First-principles data

Formula; Symmetry; experiment; Theory; Result
rhombohedral LiScO2 (lithium scandate); R-3m; -; MACE-MPA-0 (machine-learned potential); "isotropic shear modulus μ (Hill approximation) 66.31 GPa; VRH-averaged elastic modulus E 165.8 GPa; maximum zone-centre vibrational frequency of the computational cell 538.0 cm-1; Poisson's ratio (Hill) 0.250; longitudinal sound velocity vl (polycrystalline) 7.727 km/s; polycrystalline transverse sound velocity 4.459 km/s"
cubic Co3NPb; Pm-3m; -; PET-OMat-S (machine-learned potential); "isotropic shear modulus μ (Hill approximation) 65.26 GPa; VRH-averaged elastic modulus E 170.3 GPa; elastic constant C11 227.5 GPa; elastic constant C12 104.3 GPa; elastic constant C44 67.80 GPa; Poisson's ratio (Hill) 0.305"
orthorhombic calcium chloride; Pnnm; -; DFT (PBEsol); "isotropic shear modulus μ (Hill approximation) 12.35 GPa; VRH-averaged elastic modulus E 31.13 GPa; Poisson's ratio (Hill) 0.261; longitudinal sound velocity vl (polycrystalline) 4.117 km/s; polycrystalline transverse sound velocity 2.343 km/s"
perovskite cesium cadmium fluoride; -; shear modulus 28.5 GPa (single crystal), C11 107.8 GPa (elastic wave velocities), C12 40.5 GPa (elastic wave velocities), C44 25 GPa (elastic wave velocities), Poisson's ratio 0.307 (perovskite (cubic), 298 K, Hill average from single-crystal constants, ultrasonic pulse); SevenNet-0 (machine-learned potential); "isotropic shear modulus μ (Hill approximation) 23.33 GPa; VRH-averaged elastic modulus E 61.15 GPa; elastic constant C11 92.64 GPa; elastic constant C12 34.29 GPa; elastic constant C44 20.08 GPa; Poisson's ratio (Hill) 0.310"